DFT results

We ran MACE-MPA-0+D3(BJ) (machine-learned potential) on orthorhombic ordered W$_{0.5}$Mo$_{0.5}$Se$_{2}$ (space group Pmmn, #59) (under uniaxial strain of +1% in the [010] direction) and found that its V/N is 21 Å³/atom.

We ran DFT-PBE on 4H-SiC (biaxially strained by -1% in the (10$\bar{1}$0) plane) and found that its hole effective mass (harmonic mean over directions) is 0.637 m_e. In experiments on unstrained SiC (4H, P63mc), the hole mass is 1 m_e (300 K).

We ran PET-OMat-S (machine-learned potential) on hexagonal LuW$_{6}$Sn$_{6}$ (space group P6/mmm, #191) and found that its elastic stiffness coefficient c$_{44}$ is 49.06 GPa.

We ran DFT-PBE on antifluorite Ca$_{2}$Ge (biaxially strained by +3% in the (001) plane) and found that its V/N is 33 Å³/atom. As measured, unstrained Ca2Ge (P63mc) has a volume of 31.39 Å³/atom (diffraction).

When rhombohedral ordered LiTa$_{0.5}$Nb$_{0.5}$O$_{3}$ (space group R$\bar{3}$, #148) (biaxially strained by -1.5% in the (0001) plane) is calculated with DFT-PBEsol, the calculated direct band gap is 2.951 eV.

When tetragonal Ba$_{2}$NbZrO$_{6}$ (space group P4/mmm, #123) is calculated with MACE-MPA-0 (machine-learned potential), the K$_{0}$ is 151 GPa.

When HfZrSi2O8 (space group Pmm2) is calculated with SevenNet-l3i5 (machine-learned potential), the V/N is 10 Å³/atom.

We ran DFT-r2SCAN on tetragonal PtHg$_{2}$ (space group P4/mmm, #123) (under uniaxial strain of -1.5% in the [110] direction) and found that its V/N is 23 Å³/atom. Measurements on unstrained PtHg2 (P4/mmm) find a volume of 21.33 Å³/atom (diffraction).

We ran DFT-PBEsol on monoclinic K$_{2}$BiSbTe$_{4}$ (space group C2/m, #12) and found that its calculated energy gap is 0.8 eV.

When cubic Li$_{2}$CuBi (space group Fm$\bar{3}$m, #225) (8 GPa) is calculated with DFT-PBEsol, the a-axis length is 6.156 angstrom, the theoretical density is 8.155 g/cm³ and the mean distance to the closest neighbouring atom is 2.666 angstrom.

We ran DFT-r2SCAN on Ru (space group Fm-3m) and found that its mean density of states in a window of roughly ±0.2 eV centred on E$_{F}$ is 1.058 states/eV per atom and its mean carrier speed at the Fermi energy is 6.940 10⁵ m/s.

We ran DFT-PBE on kesterite Cu$_{2}$NiSnS$_{4}$ (biaxially strained by -2.25% in the (001) plane, cell otherwise fixed) and found that its mean density of states in a window of roughly ±0.2 eV centred on E$_{F}$ is 0.697 states/eV per atom and its highest spin moment of any atom is 0.000 μ_B.

We ran DFT-PBE on Au (space group Im-3m) and found that its V/N is 18 Å³/atom. When Au (Fm-3m) is measured, the volume is 16.96 Å³/atom (diffraction).

When a sheet of ordered GeS$_{0.5}$Se$_{0.5}$ (strained -1.2% along both in-plane axes) is calculated with PET-OMat-S (machine-learned potential), the E$_{strained}$ − E$_{unstrained}$ is 1.803 meV per atom and the average in-plane stress (tensile positive) is -0.601 N/m.

When trigonal BaNa$_{2}$S$_{2}$ (space group P$\bar{3}$m1, #164) is calculated with DFT-PBEsol, the θ$_{D}$ from elastic constants is 291.9 K.

We ran AM05 on cubic Ti$_{4}$Co$_{7}$Al$_{6}$ (space group Im$\bar{3}$m, #229) and found that its net magnetic moment μ is 0.1 μB/atom.

When trigonal AlBN$_{2}$ (space group P3m1, #156) (uniaxial ε_[0001] = +2.4%, ε$_{⊥}$ = 0) is calculated with CHGNet 0.3.0 (machine-learned potential), the E$_{strained}$ − E$_{unstrained}$ is 7.386 meV per atom and the σ (uniaxial, tension positive) is 12.04 GPa.

When tetragonal IrRuCo$_{2}$ (space group P4/mmm, #123) is calculated with PET-OMat-S (machine-learned potential), the V/N is 12 Å³/atom.

We ran DFT (LDA) on CdSnO2 (space group P4mm) and found that its V/N is 16 Å³/atom.

When 2H-CuAlO$_{2}$ (space group P6$_{3}$/mmc, #194) (biaxially strained by -1% in the (0001) plane) is calculated with CHGNet 0.3.0 (machine-learned potential), the E$_{strained}$ − E$_{unstrained}$ is 1.863 meV per atom and the direction-averaged in-plane stress σ$_{ip}$ (positive for tension) is -2.813 GPa.

We ran optB86b-vdW on Ti3Mo3C2N4 (space group P3m1) and found that its mean density of states in a window of roughly ±0.4 eV centred on E$_{F}$ is 0.434 states/eV per atom.

When cubic TiNbCl$_{6}$ (space group Fm$\bar{3}$m, #225) is calculated with RPBE, the Poisson's ratio (Voigt–Reuss–Hill average) is 0.278, the polycrystalline longitudinal sound velocity is 5.720 km s⁻¹, the S-wave velocity of the polycrystalline material is 3.174 km s⁻¹ and the θ$_{D}$ from elastic constants is 343.7 K.

When D022-TiGa$_{3}$ is calculated with WC, the mean density of states in a window of roughly ±0.2 eV centred on E$_{F}$ is 0.373 states/eV per atom and the mean carrier speed at the Fermi energy is 5.422 10⁵ m/s.

We ran PBE+U on monoclinic LiHgMnF$_{6}$ (space group C2/c, #15) and found that its V/N is 14 Å³/atom.

We ran PET-OMAD-S (machine-learned potential) on orthorhombic Ru$_{2}$Rh (space group Cmcm, #63) (biaxially strained by -3% in the (100) plane, cell otherwise fixed) and found that its E$_{strained}$ − E$_{unstrained}$ is 63.07 meV per atom and its direction-averaged in-plane stress σ$_{ip}$ (positive for tension) is -27.35 GPa.

We ran DFT-PBE on monoclinic ordered Cd$_{0.25}$Zn$_{0.75}$S$_{0.75}$Se$_{0.25}$ (space group Cm, #8) (biaxially strained by +1.6% in the (001) plane) and found that its a-axis length is 15.01 angstrom, its unit cell dimension b is 4.034 angstrom, its cell parameter along the c axis is 6.859 angstrom, its theoretical density is 4.410 g/cm³, its mean distance to the closest neighbouring atom is 2.404 angstrom and its smallest first-neighbour distance of selenium is 2.502 angstrom.

When cubic BaSnO$_{3}$ (space group Pm$\bar{3}$m, #221) is calculated with PBE+SOC (remark: doubtful), the hole effective mass (harmonic mean over directions) is 0.983 m_e.

When orthorhombic CrSBr (space group Pmmn, #59) (4 GPa) is calculated with rev-vdW-DF2, the highest spin moment of any atom is 2.855 μ_B. In the lab, CrSBr (Pmmn) shows an ordered moment of 3.09 μB (for Cr, at 1.8 K, by neutron diffraction, on a powder).

We ran DFT-PBEsol on monoclinic B$_{6}$N$_{5}$P (space group Cm, #8) (biaxially strained by +1% in the (010) plane) and found that its electron band mass is 0.44 m_e.

We ran PBEsol+D3(BJ) on PbFCl-type BaFI and found that its V/N is 27 Å³/atom. Experimentally, it has a volume of 28.74 Å³/atom (diffraction).

We ran PET-MAD-S 1.6+D3(BJ) (machine-learned potential) on trigonal ordered In$_{0.5}$Ga$_{0.5}$S$_{0.75}$Se$_{0.25}$ (space group P3m1, #156) and found that its K$_{0}$ is 34 GPa.

We ran DFT-r2SCAN on rhombohedral Mn$_{2}$NiMoO$_{6}$ (space group R3, #146) and found that its highest spin moment of any atom is 4.450 μ_B.